Computed values

formula  space group  system  measured  method  remark  result
hexagonal MnSe(10-10) surface  P6_3mc  film thickness 10.8 Å  -  r²SCAN  not the ground state  highest spin magnetic moment among all atomic sites 4.490 Bohr magnetons
monoclinic Y3Ir7B2  C2/m  neutral vacant Y site (Va_Y) (20-fold site), 36 atoms per supercell  -  r²SCAN  -  near-Fermi-level density of states (DOS, window half-width ≈ 0.4 eV) 0.729 states/eV per atom
monoclinic V2O5  C2/m  nanosheet, 2 layers thick  -  DFT-LDA  -  E_vac − E_VBM 8.9 eV
ZnSe  R3m  -  ZnSe (F-43m): band gap 2.82 eV  HSE  -  calculated bandgap energy 2.5 eV